Compound & Space group & Case & Functional & Remark & Result & lab value \\
\hline
Ba4CuAgAu2O8 & I4/mmm & at 5 GPa & r2SCAN & doubtful: the average over energy may be far from the value at the Fermi level itself, and can even change the other way & D(E) averaged from about 0.4 eV below to about 0.4 eV above E_F 0.541 states/eV per atom & - \\
trigonal Zr4S2Se5Te & P3m1 & - & sX-LDA & - & D(E) averaged from about 0.4 eV below to about 0.4 eV above E_F 0.172 states/eV per atom & - \\
tetragonal IrFeZr2 & P4/mmm & spins up-up-down & r2SCAN & - & D(E) averaged from about 0.4 eV below to about 0.4 eV above E_F 0.739 states/eV per atom; spin polarization around the Fermi energy -6.68 %; largest on-site spin moment 2.271 μB & - \\
monoclinic NiCoRu6Mo4 & Cm & -1.5% uniaxial strain along [001] & r2SCAN & - & D(E) averaged from about 0.4 eV below to about 0.4 eV above E_F 0.985 states/eV per atom; strain energy per atom 2.962 meV/atom; axial stress under uniaxial loading (tensile positive) -4.511 GPa & - \\
hexagonal Sc3GeN2 & P6_3/mmc & at 6 GPa & MS0 & - & D(E) averaged from about 0.4 eV below to about 0.4 eV above E_F 0.188 states/eV per atom & - \\
tetragonal Pt7ZrCa2P3 & I-4m2 & - & r2SCAN & - & D(E) averaged from about 0.4 eV below to about 0.4 eV above E_F 0.324 states/eV per atom & - \\
orthorhombic CoZrSi & Pnma & +1.5% biaxial strain in the (100) plane & PBEsol & - & D(E) averaged from about 0.4 eV below to about 0.4 eV above E_F 0.731 states/eV per atom; strain energy per atom 7.184 meV/atom; average in-plane stress (tensile positive) 5.145 GPa & - \\
MoRuSi & Pnma & - & PBEsol & - & D(E) averaged from about 0.4 eV below to about 0.4 eV above E_F 0.832 states/eV per atom; VRH shear modulus G 83.35 GPa; Young's modulus (Voigt–Reuss–Hill average) 226.6 GPa; ν (Hill average) 0.359; v_L (polycrystal) 6.479 km/s; transverse sound velocity v_t of the polycrystalline aggregate 3.036 km/s & - \\
trigonal Pt3ZrSe6Te2 & P3m1 & - & r²SCAN+D3(BJ) & - & D(E) averaged from about 0.4 eV below to about 0.4 eV above E_F 0.274 states/eV per atom & - \\
In5AsAlP7 & R3m & -3% biaxial strain in the (0001) plane, other dimensions held & r2SCAN & - & D(E) averaged from about 0.4 eV below to about 0.4 eV above E_F 0.161 states/eV per atom; strain energy per atom 25.91 meV/atom; average in-plane stress (tensile positive) -5.932 GPa & - \\
orthorhombic Cu4PdAg3Hf4 & Fmm2 & - & SOGGA & - & D(E) averaged from about 0.4 eV below to about 0.4 eV above E_F 0.456 states/eV per atom & - \\
monoclinic W2La8Te4SeS & C2/m & - & PBEsol & - & D(E) averaged from about 0.4 eV below to about 0.4 eV above E_F 0.819 states/eV per atom; VRH shear modulus G 27.85 GPa; Young's modulus (Voigt–Reuss–Hill average) 72.08 GPa; ν (Hill average) 0.294; v_L (polycrystal) 3.635 km/s; transverse sound velocity v_t of the polycrystalline aggregate 1.962 km/s & - \\
Ta6W5Ru & Immm & - & r2SCAN & - & D(E) averaged from about 0.4 eV below to about 0.4 eV above E_F 0.538 states/eV per atom & - \\
tetragonal Ni5Co4Fe3 & P4/mmm & - & LAK & - & D(E) averaged from about 0.4 eV below to about 0.4 eV above E_F 0.588 states/eV per atom; spin polarization around the Fermi energy -58.23 %; largest on-site spin moment 3.186 μB & - \\
rhombohedral AgCu2Sn3S8 & R-3m & - & PBEsol & - & D(E) averaged from about 0.4 eV below to about 0.4 eV above E_F 0.311 states/eV per atom; single-crystal elastic constant C11 127.7 GPa; single-crystal elastic constant C12 69.84 GPa; single-crystal elastic constant C13 27.89 GPa; single-crystal elastic constant C33 37.90 GPa; single-crystal elastic constant C44 2.35 GPa & - \\
tetragonal Al6PtCo3Ru2 & P4/mmm & - & BLYP & - & D(E) averaged from about 0.4 eV below to about 0.4 eV above E_F 0.514 states/eV per atom; spin polarization around the Fermi energy 3.17 %; largest on-site spin moment 0.299 μB & - \\
monoclinic Ni5Cu5Co2 & C2/m & +1.5% biaxial strain in the (001) plane, other dimensions held & PBEsol & doubtful: the average over energy may be far from the value at the Fermi level itself, and can even change the other way & D(E) averaged from about 0.4 eV below to about 0.4 eV above E_F 1.125 states/eV per atom & - \\
Mo2WGa3O12 & C2/m & - & mTASK & - & D(E) averaged from about 0.4 eV below to about 0.4 eV above E_F 0.149 states/eV per atom & - \\
orthorhombic Ru10TiTa & Pmmm & - & PBEsol & - & D(E) averaged from about 0.4 eV below to about 0.4 eV above E_F 1.021 states/eV per atom & - \\
monoclinic Al4FeMnMo6C4 & Cm & +0.8% uniaxial strain along [010] & HSE06 & - & D(E) averaged from about 0.4 eV below to about 0.4 eV above E_F 0.320 states/eV per atom; spin polarization around the Fermi energy -10.36 %; largest on-site spin moment 2.584 μB & - \\
rhombohedral Sn6AuAg2Ni3Pd3 & R3 & -1% biaxial strain in the (10-10) plane & r2SCAN & - & D(E) averaged from about 0.4 eV below to about 0.4 eV above E_F 0.333 states/eV per atom; strain energy per atom 1.965 meV/atom; average in-plane stress (tensile positive) -1.914 GPa & - \\
TiHfSn2S8 & P2/m & on the lattice of TiVSn2S8 & LDA & - & D(E) averaged from about 0.4 eV below to about 0.4 eV above E_F 0.214 states/eV per atom & - \\
rhombohedral Cu2Ir7Sr3 & R-3m & at 2.5 GPa & mBEEF & doubtful & D(E) averaged from about 0.4 eV below to about 0.4 eV above E_F 0.979 states/eV per atom & - \\
tetragonal MnMoAs & P4/nmm & -3% uniaxial strain along [100] & r2SCAN & - & D(E) averaged from about 0.4 eV below to about 0.4 eV above E_F 0.558 states/eV per atom; largest on-site spin moment 3.557 μB & - \\
orthorhombic Ag5Mg5SrBa & Pmmm & - & WC & - & D(E) averaged from about 0.4 eV below to about 0.4 eV above E_F 0.516 states/eV per atom & - \\
orthorhombic cobalt (Co) & Cmcm & spins ferromagnetic & PBEsol & - & D(E) averaged from about 0.4 eV below to about 0.4 eV above E_F 1.001 states/eV per atom; spin polarization around the Fermi energy -49.98 %; largest on-site spin moment 1.646 μB & Co (P63/mmc): ordered moment 1.71 μB (powder, for Co) \\
trigonal Sn6Cu3Ag2Pd & P3m1 & +2% uniaxial strain along [0001] & SCAN+rVV10 & - & D(E) averaged from about 0.4 eV below to about 0.4 eV above E_F 0.351 states/eV per atom & - \\
monoclinic Cu3SrBaO5 & Pm & - & r2SCAN & - & D(E) averaged from about 0.4 eV below to about 0.4 eV above E_F 0.256 states/eV per atom & - \\
NpB2Ge & R-3m & - & r2SCAN & - & D(E) averaged from about 0.4 eV below to about 0.4 eV above E_F 0.818 states/eV per atom; spin polarization around the Fermi energy 54.33 %; largest on-site spin moment 3.605 μB & - \\
tetragonal FeWTa2 & P4/mmm & spins ferromagnetic & HISS & - & D(E) averaged from about 0.4 eV below to about 0.4 eV above E_F 0.486 states/eV per atom; spin polarization around the Fermi energy 23.44 %; largest on-site spin moment 2.350 μB & - \\
monoclinic Y3La3P2As4 & C2 & - & r2SCAN & - & D(E) averaged from about 0.4 eV below to about 0.4 eV above E_F 0.086 states/eV per atom & - \\
rhombohedral Ga3B4N4P3 & R3m & at 3 GPa & rev-vdW-DF2 & - & D(E) averaged from about 0.4 eV below to about 0.4 eV above E_F 0.100 states/eV per atom & - \\